First-principles data

At the GGA-PBE level, Cr3N4Zr (Cmmm) (remark: not the ground state) shows a maximum local spin moment of 2.370 μB.
At the GGA-PBEsol level, Cl3K2Na (P-3m1) ((0001) plane strained biaxially by +1.5%, remaining dimensions unchanged) shows a static dielectric constant κ of 6.2.
According to PET-MAD-S 1.6 (machine-learned potential), ordered Ga0.6Al0.4P0.4Sb0.6 (Imm2) has a heat of formation of -0.32 eV/atom.
At the PBE+D3(BJ) level, Br3H3Sc2 (R32) shows a theoretical density of 4.340 g/cm3, an average nearest-neighbor distance ⟨d_NN⟩ of 2.218 Å, a lattice parameter a of 6.156 Å, a unit cell dimension c of 11.63 Å and an average distance from the H site to its 2 nearest neighbors of 1.947 Å.
According to HSE03, NiCu2 (Fm-3m) has a computed bandgap of 0.00 eV.
According to optB88-vdW, MoNbP3Ta (Amm2) has a DOS within ~0.2 eV of E_F of 0.350 states/eV per atom.
According to GGA-PBEsol, forsterite (Mg2SiO4) (Pnma) (+1.6% uniaxial strain along [100]) has a cell volume per atom of 10.5 Å³/atom. When unstrained Mg2SiO4 (Pnma) is measured, the volume is 10.37 Å³/atom (295 K, diffraction).
At the GGA-PBE level, CoCuSn2 (P-6m2) shows a DOS within ~0.2 eV of E_F of 0.772 states/eV per atom.